Calculated properties

In₃Al₂P₅ (R3m), biaxially strained by -3% in the (11-20) plane / PET-OMat-S (machine-learned potential) / E(ε) − E(0): 18.45 meV/atom / mean in-plane stress σ_∥ (positive = tensile): -4.165 GPa
Au₂Zn₃Ga₃ (R32) / SG4 / cell volume per atom: 15.6 Å³ per atom
AgTlGeF₆ (F-43m) / GGA-PBEsol / Hill-averaged Poisson ratio: 0.423 / isotropic aggregate V_P: 3.223 km/s / isotropic aggregate V_S: 1.180 km/s / elastic Debye temperature θ_D: 155.8 K
NbW₂Re₄ (I4mm) / MS-PBEl / density of states within about 0.2 eV of the Fermi energy: 0.824 states/eV per atom
Zr₂PtS₆ (C2/m), at 6 gigapascals / HISS / calculated bandgap energy: 1.65 eV
Y₆Al₂O (Fm-3m) / r²SCAN / enthalpy of formation: -0.89 eV per atom
Sn₂SeTe (Cm) / rev-vdW-DF2 (remark: doubtful: the gap is so narrow that the bands may be inverted) / electron effective mass: 0.18 m_e
Pb2SeTe (Pmn21) / HSEsol / calculated bandgap energy: 0.81 eV; vs measured: PbSe0.5Te0.5 (alloy, Fm-3m): band gap 0.3 eV (300 K, optical gap)
Sc₃SnO₂ (P6₃/mmc), [0001]–[1-100] shear strain: +0.75% / HSE / calculated bandgap energy: 0.00 eV
LaScAl₂O₆ (Imm2) / r²SCAN / hole effective mass (harmonic mean over directions): 1.127 m_e
Ca₂HfS₄ (Pbam) / LDA / hole effective mass (harmonic mean over directions): 0.653 m_e
RbFeSe₂ (C2/c) / HSE / magnetization M: 0.00 μB per atom
Pt₂Si₃ (P-4c2) / LAK (remark: doubtful: it includes the strain energy of another functional's geometry) / enthalpy of formation: -0.05 eV per atom
Tl₂CdZnF₆ (Fm-3m) / MN12-SX / calculated minimum direct energy gap: 5.117 eV
zircon LuVO₄, uniaxial strain ∥ [110]: -1% / r²SCAN / cell parameter a: 7.025 Å / unit-cell parameter c: 6.235 Å / density: 6.260 g/cm³ / ⟨d_NN⟩: 1.800 Å / shortest V–X distance (X in the first shell): 1.710 Å / longest V–neighbour distance in the first coordination sphere: 1.710 Å; vs measured: unstrained LuVO4 (ZrSiO4 type, I41/amd): a = 7, c = 6.21 Å; unstrained LuVO4 (zircon type, I41/amd): density 6.23 g/cm³
infinite-layer SrCuO2 (P4/mmm), -1.2% biaxial strain in the (100) plane / vdW-DF / density of states within about 0.2 eV of the Fermi energy: 0.206 states/eV per atom / mean magnitude of the group velocity on the Fermi surface: 6.100 10⁵ m/s / E(ε) − E(0): 2.541 meV/atom / mean in-plane stress σ_∥ (positive = tensile): -2.230 GPa